Ba2ZrSnO6 in Fm-3m, shear strain of +2.4% between the [001] and [110] directions; PBEsol (remark: doubtful); effective mass of electrons 0.46 m_e
GaAl2BN4 in P1; PET-MAD-S 1.6 (machine-learned potential) (remark: doubtful: the cells may differ in a second way, such as a distortion that only some of them made, so their differences needn't come from the stated change); V/N 9.9 Å³/atom
Ti7V in P-6m2; GFN1-xTB (tight binding); V/N 17.4 Å³/atom
CsAgF3 in I4/mcm, -1.2% (100) biaxial strain; PBE; DOS within ~0.2 eV of E_F 0.215 states/eV per atom; strain energy per atom 1.108 meV per atom; average in-plane stress (tensile positive) -0.977 GPa
NiFe in Pmmn, -2% (001) biaxial strain; PET-OMat-S (machine-learned potential); V/N 11.0 Å³/atom; vs experiment: unstrained NiFe (P4/mmm): volume 11.49 Å³/atom (diffraction)
W2MoC2Si in Amm2; PBE; calculated electronic band gap 0.00 eV
CrGaS2Br2 in Pmm2; HSEsol; net magnetic moment μ 0.50 μB per atom
rhombohedral perovskite LaCuO3; SevenNet-l3i5 (machine-learned potential); V/N 11.8 Å³/atom; vs experiment: volume 11.54 Å³/atom (diffraction)
SrZnVO4 in I4mm; PBE; DOS within ~0.2 eV of E_F 0.501 states/eV per atom; spin polarization near the Fermi level 77.26 %; largest atomic spin magnetic moment 0.510 μ_B
ordered Mg0.5Zn0.5HfO3 in R3; HSE06@PBE; calculated electronic band gap 6.33 eV
CuInNF in P3m1; r2SCAN; lattice parameter a 3.578 angstrom; cell parameter along the c axis 5.504 angstrom; crystal density 5.752 g/cm3; mean NN distance 2.021 angstrom
ordered InP0.5Sb0.5 in P3m1; PBEsol (remark: without LO-TO splitting); highest phonon wavenumber at q = 0 (without LO–TO splitting) 292 cm^-1
TaSi2 in I4/mmm; optB88-vdW; DOS within ~0.2 eV of E_F 0.284 states/eV per atom
ordered Si0.5Ge0.5 in R3m, -0.5% (11-20) biaxial strain; r2SCAN; calculated electronic band gap 0.60 eV; vs experiment: Si0.5Ge0.5 (alloy, amorphous): optical gap 1.43 eV (film, hydrogenated a-Si,Ge:H, about 50 at.% Ge, magnetron sputtered, Tauc plot)
Mo3Si3C5 in Cm; PET-OMat-S (machine-learned potential); lowest optical phonon frequency at Γ (imaginary shown as negative) 140.1 cm^-1
Mg4Zn3O7 in R-3m; SevenNet-l3i5 (machine-learned potential); lowest optical phonon frequency at Γ (imaginary shown as negative) 67.35 cm^-1
ScIn2GaO6 in R3, +2% [1-100] uniaxial strain; PBEsol; strain energy per atom 2.763 meV per atom; σ (uniaxial, tension positive) 3.925 GPa
Cu, under 12 GPa; LAK; DOS within ~0.2 eV of E_F 0.278 states/eV per atom; mean Fermi velocity ⟨v_F⟩ 11.64 10⁵ m/s; direction-averaged Drude plasma frequency 9.387 eV; bulk resistivity × MFP, directional mean 6.533 10⁻¹⁶ Ω m²; vs experiment: Cu (Fm-3m) at ambient pressure: plasma energy 9.04 eV (unscreened Drude value)
Ta2WC3 in I4/mmm; PET-OMat-S (machine-learned potential); enthalpy of formation -0.33 eV per atom
HfCSi in Fdd2, under 1.5 GPa; optB88-vdW; DOS within ~0.2 eV of E_F 0.212 states/eV per atom
ordered Sn0.5Si1.5GeC in Pmm2, +0.8% (001) biaxial strain; MACE-MPA-0 (machine-learned potential) (remark: doubtful: it relaxed to a cell whose proportions differ from the given one's by over 8%); V/N 16.8 Å³/atom
Cu3Te2Se in P-6m2; PBE; V/N 24.7 Å³/atom
Ru6GeSn in R-3m; WC; net magnetic moment μ 0.31 μB per atom
MnGe in P213, -1.5% (001) biaxial strain; PBEsol (remark: doubtful); DOS within ~0.2 eV of E_F 0.780 states/eV per atom